Calculations on 24R-SiC (+0.75% uniaxial strain parallel to [0001]) with Tersoff (force field) yield a volume per atom of 9.8 A^3/atom. In experiments on unstrained SiC (24-layer polytype, R3m), the volume is 10.37 Å³/atom (diffraction).
With GFN1-xTB (tight binding), we obtain for B2NP (space group Amm2) (at 2 GPa) a volume per atom of 11.4 A^3/atom.
With PET-OMat-S (machine-learned potential), we obtain for ThMn2Si2 (space group No. 139) (remark: not the ground state) a volume per atom of 16.6 A^3/atom. Experimentally, it has a volume of 16.70 Å³/atom (diffraction).
With GFN1-xTB (tight binding), we obtain for InGa6As7 (space group R3m) (at 2 GPa) a volume per atom of 23.4 A^3/atom.
Calculations on NbO2 (space group No. 88) (-1.6% uniaxial strain parallel to [001]) with r2SCAN yield a volume per atom of 11.7 A^3/atom.
With EAM (force field), we obtain for Ti4AgCu3 (space group No. 38) (remark: doubtful: it relaxed to a cell whose proportions differ from the given one's by over 8%) a volume per atom of 15.7 A^3/atom.
With r2SCAN, we obtain for InGa2Sb3 (space group No. 156) a volume per atom of 30.7 A^3/atom.
With revTPSS, we obtain for Mg2SSe (space group No. 166) a volume per atom of 19.1 A^3/atom.